PBEsol predicts that Ir<sub>7</sub>Cu (#225) (biaxially strained by -2% in the (001) plane) has a mean atomic volume of 13.6 A^3/atom.
TM predicts that CdMnAu2 (Fm-3m) has a mean atomic volume of 17.1 A^3/atom.
r2SCAN gives SnPb4Se5 (R-3m) a mean atomic volume of 29.0 A^3/atom.
r²SCAN+D3(BJ) gives ZrP<sub>2</sub>O<sub>6</sub>H<sub>2</sub> (#164) a mean atomic volume of 12.3 A^3/atom. In the lab, it shows a volume of 12.89 Å³/atom (diffraction).
r2SCAN gives PbCd4Se5 (Imm2) (-3% uniaxial strain along [001]) a mean atomic volume of 30.6 A^3/atom.
MACE-MPA-0 (machine-learned potential) gives ordered NaInAs<sub>0.75</sub>P<sub>0.25</sub> (#1) a mean atomic volume of 27.5 A^3/atom.
PBEsol gives CuMnSc<sub>2</sub>Si<sub>4</sub> (#38) (biaxially strained by -2.4% in the (001) plane) a mean atomic volume of 13.7 A^3/atom.
PET-OMat-S+D3(BJ) (machine-learned potential) predicts that AlSc6InN8 (C2/m) has a mean atomic volume of 11.1 A^3/atom.
MACE-MPA-0 (machine-learned potential) gives Bi<sub>2</sub>SnBa (#63) (biaxially strained by +3% in the (100) plane) a mean atomic volume of 36.5 A^3/atom.
r2SCAN gives ordered In<sub>0.5</sub>Al<sub>0.5</sub>P<sub>0.5</sub>Sb<sub>0.5</sub> (#160) a mean atomic volume of 27.3 A^3/atom.
HSE06 predicts that Al<sub>2</sub>CuIr (#67) (uniaxially strained by -1.6% along [010]) has a mean atomic volume of 13.2 A^3/atom.
PBEsol predicts that Fe3CoN4 (P-43m) (+0.5% biaxial strain in the (001) plane) has a mean atomic volume of 9.2 A^3/atom.